First-principles data

Task: estimate the r²SCAN+rVV10 result for Ga$_3$B$_2$As$_5$ (#160).
Answer: volume 18.9 Å3/atom

Task: estimate the LAK result for LiInO2 (R-3m).
Answer: volume 11.2 Å3/atom

Q: What does OFR2 give for Ga$_2$TeS (#160)?
A: The volume is 21.4 Å3/atom.

Q: What does BEEF-vdW give for Li$_2$CdIn (#216)?
A: The volume is 20.0 Å3/atom.

Task: estimate the rVV10 result for bismuth disulfide (#2).
Answer: volume 27.6 Å3/atom

Q: What does SCAN give for ZnN (F-43m)?
A: The volume is 11.6 Å3/atom.

Task: estimate the MACE-MPA-0 (machine-learned potential) result for MgY$_3$N (#221).
Answer: volume 23.2 Å3/atom

Task: estimate the DFT (r2SCAN) result for TaS (I41md).
Answer: volume 15.3 Å3/atom

Q: What does DFT-PBEsol give for MgCd$_3$S$_4$ (#115)?
A: The volume is 24.2 Å3/atom.

Task: estimate the AM05 result for Na$_3$WO$_3$F$_3$ (#146) (-1.2% uniaxial strain along [0001]).
Answer: volume 13.8 Å3/atom

Q: What does DFT (LDA) give for Ba$_2$CuAu (#194) (+1.5% uniaxial strain along [1-100])?
A: The volume is 34.5 Å3/atom.

Q: What does DFT-PBEsol give for nickel ditelluride (#205)?
A: The volume is 20.9 Å3/atom.
Experimentally, NiTe2 (P-3m1) has a volume of 22.94 Å³/atom (diffraction).

Task: estimate the PBEsol0+SOC result for MgCd4O5 (I-4) (-1.5% uniaxial strain along [001]).
Answer: volume 14.8 Å3/atom

Q: What does DFT (r2SCAN) give for ZrIr$_2$In (#47)?
A: The volume is 17.2 Å3/atom.

Q: What does MACE-MPA-0 (machine-learned potential) give for CoRh$_3$Fe$_2$Ga$_2$ (#69)?
A: The volume is 13.5 Å3/atom.

Task: estimate the DFT (LDA) result for SnGeSSe (#59).
Answer: volume 22.2 Å3/atom